DFT results

OFR2 run on rock salt TaC (Fm-3m, no. 225) finished: rigidity modulus μ of the isotropic aggregate = 222 GPa, E (polycrystalline average) = 545 GPa, Poisson's ratio of a randomly oriented polycrystal = 0.230, stiffness matrix element C11 = 744 GPa, stiffness matrix element C12 = 133 GPa, stiffness matrix element C13 = 133 GPa; vs lab value: shear modulus = 220 GPa (B1, 300 K), Young's modulus = 560 GPa, Poisson's ratio = 0.24 (298 K), C11 = 595 GPa (B1, single crystal, ultrasonics), C12 = 150 GPa (B1, single crystal, neutron data)
BEEF-vdW run on GdB6 (Pm-3m, no. 221) finished: rigidity modulus μ of the isotropic aggregate = 97.9 GPa, E (polycrystalline average) = 246 GPa, Poisson's ratio of a randomly oriented polycrystal = 0.256, stiffness matrix element C11 = 459 GPa, stiffness matrix element C12 = 22.5 GPa, stiffness matrix element C13 = 22.5 GPa; vs lab value: Young's modulus = 209 GPa (polycrystal, 96.7% dense), C11 = 467 GPa (single crystal, 200 K, ultrasonic), C12 = 51 GPa (single crystal, 200 K, ultrasonic)
r2SCANh run on cubic BaZrO3 finished: rigidity modulus μ of the isotropic aggregate = 103 GPa, E (polycrystalline average) = 257 GPa, Poisson's ratio of a randomly oriented polycrystal = 0.244, stiffness matrix element C11 = 327 GPa, stiffness matrix element C12 = 88.0 GPa, stiffness matrix element C13 = 88.0 GPa; vs lab value: shear modulus = 97.2 GPa (polycrystal, 96% dense, 298 K), Young's modulus = 243 GPa, Poisson's ratio = 0.237 (polycrystal, 96% dense, 298 K)
B3LYP run on C15 CaAl2 (Fd-3m, no. 227) finished: rigidity modulus μ of the isotropic aggregate = 35.5 GPa, E (polycrystalline average) = 87.1 GPa, Poisson's ratio of a randomly oriented polycrystal = 0.228, stiffness matrix element C11 = 105 GPa, stiffness matrix element C12 = 27.4 GPa, stiffness matrix element C13 = 27.4 GPa; vs lab value: Young's modulus = 85.5 GPa (nanoindentation), C11 = 97 GPa
r2SCAN run on hexagonal close-packed Tb finished: rigidity modulus μ of the isotropic aggregate = 27.6 GPa, E (polycrystalline average) = 67.5 GPa, Poisson's ratio of a randomly oriented polycrystal = 0.221, stiffness matrix element C11 = 80.6 GPa, stiffness matrix element C12 = 27.0 GPa, stiffness matrix element C13 = 16.1 GPa; vs lab value: shear modulus = 22.8 GPa (hcp), Young's modulus = 55.7 GPa (CRC handbook value), Poisson's ratio = 0.261 (derived from other measured elastic data), C11 = 69.2 GPa (single crystal), C12 = 24.65 GPa (295 K, measured values compiled by Hearmon), C13 = 21.8 GPa (single crystal)
vdW-DF-cx run on wurtzite CdS (P63mc) finished: rigidity modulus μ of the isotropic aggregate = 15.4 GPa, E (polycrystalline average) = 42.4 GPa, Poisson's ratio of a randomly oriented polycrystal = 0.381, stiffness matrix element C11 = 81.2 GPa, stiffness matrix element C12 = 52.1 GPa, stiffness matrix element C13 = 44.8 GPa; vs lab value: shear modulus = 15 GPa (hexagonal, polycrystal, 293 K), Young's modulus = 41 GPa (polycrystal, 298 K), Poisson's ratio = 0.38 (hexagonal, 293 K, polycrystal average from single-crystal data), C11 = 86.5 GPa, C12 = 58.1 GPa (wurtzite, 300 K), C13 = 51 GPa
OFR2 run on delta-MoN (P63mc, no. 186) finished: rigidity modulus μ of the isotropic aggregate = 213 GPa, E (polycrystalline average) = 531 GPa, Poisson's ratio of a randomly oriented polycrystal = 0.246, stiffness matrix element C11 = 537 GPa, stiffness matrix element C12 = 192 GPa, stiffness matrix element C13 = 245 GPa; vs lab value: shear modulus = 190 GPa (ultrasonic sound velocities)
r2SCAN+D4 run on Na2Mg(CO3)2 (R-3) finished: rigidity modulus μ of the isotropic aggregate = 43.0 GPa, E (polycrystalline average) = 109 GPa, Poisson's ratio of a randomly oriented polycrystal = 0.267, stiffness matrix element C11 = 189 GPa, stiffness matrix element C12 = 49.4 GPa, stiffness matrix element C13 = 35.4 GPa
r2SCANh run on hexagonal WC (P-6m2, no. 187) finished: rigidity modulus μ of the isotropic aggregate = 311 GPa, E (polycrystalline average) = 748 GPa, Poisson's ratio of a randomly oriented polycrystal = 0.202, stiffness matrix element C11 = 767 GPa, stiffness matrix element C12 = 251 GPa, stiffness matrix element C13 = 176 GPa; vs lab value: shear modulus = 282 GPa (hexagonal), Young's modulus = 710 GPa, Poisson's ratio = 0.22 (298 K), C11 = 720 GPa (single crystal), C12 = 254 GPa (single crystal, ultrasonic pulse-echo), C13 = 267 GPa (single crystal)
optB88-vdW run on sillenite Bi12GeO20 finished: rigidity modulus μ of the isotropic aggregate = 32.9 GPa, E (polycrystalline average) = 83.4 GPa, Poisson's ratio of a randomly oriented polycrystal = 0.267, stiffness matrix element C11 = 122 GPa, stiffness matrix element C12 = 28.4 GPa, stiffness matrix element C13 = 28.4 GPa; vs lab value: shear modulus = 34.95 GPa (cubic, single crystal, 295 K, Hill average of single-crystal constants, adiabatic, resonance), Young's modulus = 82 GPa, Poisson's ratio = 0.28, C11 = 128.48 GPa (single crystal, 300 K), C12 = 30.5 GPa (single crystal, constant electric field)
HSE06+D3 run on tetragonal zircon BiVO4 (I41/amd, no. 141) finished: rigidity modulus μ of the isotropic aggregate = 39.4 GPa, E (polycrystalline average) = 108 GPa, Poisson's ratio of a randomly oriented polycrystal = 0.365, stiffness matrix element C11 = 223 GPa, stiffness matrix element C12 = 48.8 GPa, stiffness matrix element C13 = 95.5 GPa
revPBE+D3 run on spinel CdCr2Se4 (remark: D3 may have made this false) finished: rigidity modulus μ of the isotropic aggregate = 22.0 GPa, E (polycrystalline average) = 60.4 GPa, Poisson's ratio of a randomly oriented polycrystal = 0.370, stiffness matrix element C11 = 94.0 GPa, stiffness matrix element C12 = 69.6 GPa, stiffness matrix element C13 = 69.6 GPa
HSEsol run on Ca4LaO(BO3)3 (Cm) finished: rigidity modulus μ of the isotropic aggregate = 42.6 GPa, E (polycrystalline average) = 113 GPa, Poisson's ratio of a randomly oriented polycrystal = 0.323, stiffness matrix element C11 = 166 GPa, stiffness matrix element C12 = 70.7 GPa, stiffness matrix element C13 = 86.3 GPa
PBEsol run on chalcopyrite ZnSnAs2 (I-42d, no. 122) finished: rigidity modulus μ of the isotropic aggregate = 32.4 GPa, E (polycrystalline average) = 82.7 GPa, Poisson's ratio of a randomly oriented polycrystal = 0.274, stiffness matrix element C11 = 88.8 GPa, stiffness matrix element C12 = 47.0 GPa, stiffness matrix element C13 = 46.6 GPa; vs lab value: Young's modulus = 98 GPa
PBE+U run on BaV2O6·H2O (P212121, no. 19) finished: rigidity modulus μ of the isotropic aggregate = 14.4 GPa, E (polycrystalline average) = 35.3 GPa, Poisson's ratio of a randomly oriented polycrystal = 0.229, stiffness matrix element C11 = 51.4 GPa, stiffness matrix element C12 = 18.7 GPa, stiffness matrix element C13 = 13.1 GPa
rVV10 run on rock salt NbN finished: rigidity modulus μ of the isotropic aggregate = 115 GPa, E (polycrystalline average) = 306 GPa, Poisson's ratio of a randomly oriented polycrystal = 0.326, stiffness matrix element C11 = 626 GPa, stiffness matrix element C12 = 126 GPa, stiffness matrix element C13 = 126 GPa; vs lab value: shear modulus = 165 GPa (Voigt average of elastic constants measured by neutron scattering), Young's modulus = 360 GPa (cubic, 298 K), Poisson's ratio = 0.26 (sound velocity), C11 = 608 GPa (295 K, neutron scattering), C12 = 134 GPa (295 K, neutron scattering)
vdW-DF2 run on O'3-NaNiO2 (C2/m) finished: rigidity modulus μ of the isotropic aggregate = 63.2 GPa, E (polycrystalline average) = 157 GPa, Poisson's ratio of a randomly oriented polycrystal = 0.243, stiffness matrix element C11 = 147 GPa, stiffness matrix element C12 = 73.9 GPa, stiffness matrix element C13 = 49.5 GPa
revPBE run on cubic BAs (F-43m) finished: rigidity modulus μ of the isotropic aggregate = 123 GPa, E (polycrystalline average) = 279 GPa, Poisson's ratio of a randomly oriented polycrystal = 0.132, stiffness matrix element C11 = 260 GPa, stiffness matrix element C12 = 59.6 GPa, stiffness matrix element C13 = 59.6 GPa; vs lab value: shear modulus = 128 GPa (cubic), Young's modulus = 388 GPa (cubic, single crystal), Poisson's ratio = 0.22 (cubic), C11 = 285 GPa (zinc blende, single crystal, surface acoustic waves and picosecond ultrasonics), C12 = 79.5 GPa (zinc blende, single crystal, from C11 and literature bulk modulus)
HSEsol run on FeCr2O4 (Fd-3m) finished: rigidity modulus μ of the isotropic aggregate = 68.2 GPa, E (polycrystalline average) = 184 GPa, Poisson's ratio of a randomly oriented polycrystal = 0.353, stiffness matrix element C11 = 270 GPa, stiffness matrix element C12 = 179 GPa, stiffness matrix element C13 = 179 GPa; vs lab value: shear modulus = 104.9 GPa (chromite, spinel, single crystal, 298 K), C11 = 322.5 GPa (chromite, single crystal, 298 K), C12 = 143.7 GPa (chromite, single crystal, 298 K)
LAK run on cubic V3Si finished: rigidity modulus μ of the isotropic aggregate = 88.7 GPa, E (polycrystalline average) = 231 GPa, Poisson's ratio of a randomly oriented polycrystal = 0.301, stiffness matrix element C11 = 327 GPa, stiffness matrix element C12 = 127 GPa, stiffness matrix element C13 = 127 GPa; vs lab value: Young's modulus = 213 GPa (ultrasonic), Poisson's ratio = 0.298, C11 = 233.6 GPa (A15, single crystal, 77 K), C12 = 120.9 GPa (A15, single crystal, 298 K)
HSE06 run on Ni2SiO4 (Fd-3m) finished: rigidity modulus μ of the isotropic aggregate = 109 GPa, E (polycrystalline average) = 282 GPa, Poisson's ratio of a randomly oriented polycrystal = 0.289, stiffness matrix element C11 = 369 GPa, stiffness matrix element C12 = 150 GPa, stiffness matrix element C13 = 150 GPa; vs lab value: shear modulus = 106 GPa (spinel, single crystal, 298 K), C11 = 366 GPa (single crystal, 293 K, Brillouin spectroscopy), C12 = 155 GPa (spinel, single crystal, 298 K); Ni2SiO4 (olivine, Pnma): Poisson's ratio = 0.29 (single crystal, 298 K, Hill average of single-crystal constants, Brillouin scattering)
r2SCANh run on NaCrSi2O6 (C2/c, no. 15) finished: rigidity modulus μ of the isotropic aggregate = 82.7 GPa, E (polycrystalline average) = 206 GPa, Poisson's ratio of a randomly oriented polycrystal = 0.248, stiffness matrix element C11 = 237 GPa, stiffness matrix element C12 = 95.6 GPa, stiffness matrix element C13 = 61.7 GPa
AM05 run on orthorhombic OsB2 (Pmmn, no. 59) finished: rigidity modulus μ of the isotropic aggregate = 175 GPa, E (polycrystalline average) = 448 GPa, Poisson's ratio of a randomly oriented polycrystal = 0.277, stiffness matrix element C11 = 573 GPa, stiffness matrix element C12 = 194 GPa, stiffness matrix element C13 = 135 GPa; vs lab value: Young's modulus = 410 GPa
RPBE run on geikielite (MgTiO3) (R-3) finished: rigidity modulus μ of the isotropic aggregate = 78.3 GPa, E (polycrystalline average) = 199 GPa, Poisson's ratio of a randomly oriented polycrystal = 0.274, stiffness matrix element C11 = 293 GPa, stiffness matrix element C12 = 120 GPa, stiffness matrix element C13 = 69.3 GPa
r2SCAN+rVV10 run on TiOCl (Pmmn, no. 59) finished: rigidity modulus μ of the isotropic aggregate = 27.6 GPa, E (polycrystalline average) = 67.8 GPa, Poisson's ratio of a randomly oriented polycrystal = 0.227, stiffness matrix element C11 = 84.9 GPa, stiffness matrix element C12 = 28.6 GPa, stiffness matrix element C13 = 19.5 GPa
RPBE run on rock-salt EuTe (Fm-3m) finished: rigidity modulus μ of the isotropic aggregate = 20.9 GPa, E (polycrystalline average) = 50.3 GPa, Poisson's ratio of a randomly oriented polycrystal = 0.203, stiffness matrix element C11 = 73.1 GPa, stiffness matrix element C12 = 5.8 GPa, stiffness matrix element C13 = 5.8 GPa; vs lab value: C11 = 93.6 GPa (77.6 K), C12 = 6.7 GPa (single crystal, 77.6 K, ultrasonic velocities)
PBE0 run on NdPO4 (P21/c, no. 14) finished: rigidity modulus μ of the isotropic aggregate = 60.4 GPa, E (polycrystalline average) = 156 GPa, Poisson's ratio of a randomly oriented polycrystal = 0.287, stiffness matrix element C11 = 261 GPa, stiffness matrix element C12 = 72.7 GPa, stiffness matrix element C13 = 77.8 GPa; vs lab value: shear modulus = 63 GPa (polycrystal), Young's modulus = 157 GPa (polycrystal)
optB86b-vdW run on CsCl-type YMg finished: rigidity modulus μ of the isotropic aggregate = 21.4 GPa, E (polycrystalline average) = 54.9 GPa, Poisson's ratio of a randomly oriented polycrystal = 0.281, stiffness matrix element C11 = 52.8 GPa, stiffness matrix element C12 = 36.2 GPa, stiffness matrix element C13 = 36.2 GPa; vs lab value: shear modulus = 26.8 GPa (Voigt average from measured stiffnesses), C11 = 53.3 GPa, C12 = 36.4 GPa
BLYP run on B2 RuAl finished: rigidity modulus μ of the isotropic aggregate = 88.8 GPa, E (polycrystalline average) = 230 GPa, Poisson's ratio of a randomly oriented polycrystal = 0.292, stiffness matrix element C11 = 286 GPa, stiffness matrix element C12 = 133 GPa, stiffness matrix element C13 = 133 GPa; vs lab value: shear modulus = 106 GPa (polycrystal, experimental column of Table 8), Young's modulus = 267 GPa, Poisson's ratio = 0.28 (polycrystal, experimental column of Table 8)
r2SCAN run on BaB6 (Pm-3m, no. 221) finished: rigidity modulus μ of the isotropic aggregate = 139 GPa, E (polycrystalline average) = 319 GPa, Poisson's ratio of a randomly oriented polycrystal = 0.145, stiffness matrix element C11 = 397 GPa, stiffness matrix element C12 = 26.1 GPa, stiffness matrix element C13 = 26.1 GPa; vs lab value: Young's modulus = 385.4 GPa (293 K)
HSE06 run on szomolnokite (FeSO4·H2O) finished: rigidity modulus μ of the isotropic aggregate = 25.2 GPa, E (polycrystalline average) = 64.4 GPa, Poisson's ratio of a randomly oriented polycrystal = 0.276, stiffness matrix element C11 = 117 GPa, stiffness matrix element C12 = 55.6 GPa, stiffness matrix element C13 = 29.4 GPa
r2SCAN+rVV10 run on Bi4Ge3O12 (I-43d, no. 220) finished: rigidity modulus μ of the isotropic aggregate = 46.9 GPa, E (polycrystalline average) = 113 GPa, Poisson's ratio of a randomly oriented polycrystal = 0.206, stiffness matrix element C11 = 131 GPa, stiffness matrix element C12 = 30.8 GPa, stiffness matrix element C13 = 30.8 GPa; vs lab value: C11 = 115.8 GPa (single crystal, 298 K), C12 = 27 GPa (single crystal, 298 K)